[r²SCAN] ordered LiGaS0.5Se1.5 (#5): enthalpy of formation = -1.09 eV per atom
[MACE-MPA-0 (machine-learned potential)] ordered Ga0.2Al0.8P0.2Sb0.8 (#160): B_0 = 57 GPa
[GGA-PBEsol] La4AuGa (P4/mmm): calculated bandgap energy = 0.00 eV
[HSE] thortveitite-type In2Si2O7, -2% uniaxial strain along [001]: calculated bandgap energy = 4.73 eV
[GGA-PBEsol] ordered Ga0.5Al0.5BAs2 (#38) (remark: without LO-TO splitting): highest phonon wavenumber at q = 0 (without LO–TO splitting) = 605 cm-1
[r²SCAN] FeB (Cmcm): cell volume per atom = 8.1 Å3/atom [measured: FeB (Pnma): volume = 8.23 Å³/atom (300 K, diffraction)]
[LDA] Sn3P4 (#215) (remark: without LO-TO splitting): highest phonon wavenumber at q = 0 (without LO–TO splitting) = 315 cm-1
[PET-MAD-S 1.6 (machine-learned potential)] SrAuSF (P4/nmm): softest optical mode frequency at q = 0 (negative if unstable) = -89.23 cm-1